PBE gives InCu₇O₄ in #12 (uniaxial strain ∥ [001]: -0.5%) a calculated minimum vertical band gap of 0.672 eV.

PBEsol gives a sheet of NiBr2 (-2% uniaxial strain in its plane, at right angles to a shortest lattice vector) a mean nearest-neighbour distance of 2.478 Å, a thickness excluding van der Waals radii of 2.786 Å, a shortest Ni nearest-neighbour distance of 2.478 Å, a largest Ni–ligand distance in the first coordination shell of 2.499 Å and an in-plane strain perpendicular to the loading direction of 0.558 %.

PET-OMAD-S (machine-learned potential) gives GaB2N2Sb in P3m1 (remark: without LO-TO splitting) a highest phonon wavenumber at q = 0 (without LO–TO splitting) of 1066 cm⁻¹.

PBEsol predicts that LiCoPO₄ in #82 has a net spin moment of 0.43 Bohr magnetons per atom. Experimentally, LiCoPO4 (olivine, orthorhombic, Pnma) has a saturation moment per atom of 0.5143 μB (along b, pulsed-field magnetization).

PET-OMat-S (machine-learned potential) predicts that Te-I ((0001) biaxial strain, ε = +2%) (remark: without LO-TO splitting) has a highest phonon wavenumber at q = 0 (without LO–TO splitting) of 134 cm⁻¹. As measured, unstrained Te (crystalline tellurium, P3121) has a highest zone-centre phonon of 142 cm⁻¹ (Raman scattering).

MACE-MPA-0 (machine-learned potential) gives Pb₂InPO₆ in #123 (remark: without LO-TO splitting) a highest phonon wavenumber at q = 0 (without LO–TO splitting) of 1029 cm⁻¹.

MACE-MPA-0 (machine-learned potential) gives Hf₂ZrC₂N in #164 a cell volume per atom of 12.5 Å^3/atom.

rev-vdW-DF2 predicts that SnGe₃Se₂S₂ in #6 ((001) biaxial strain, ε = -1.5%) has a cell volume per atom of 22.6 Å^3/atom.